DFT results

GGA-PBEsol gives monoclinic ZrPt3Si3Ge [Pm] a lattice constant a of 5.656 Å, a lattice constant b of 3.826 Å, a lattice constant c of 5.938 Å, a density of 10.96 g/cm³, a mean distance to the nearest neighbour of 2.481 Å and a β of the conventional cell of 100.9 °.

GGA-PBE gives B2 AuZn [Pm-3m] a lattice constant a of 3.188 Å, a density of 13.45 g/cm³ and a mean distance to the nearest neighbour of 2.761 Å. Experiment gives it a = 3.19 Å (diffraction).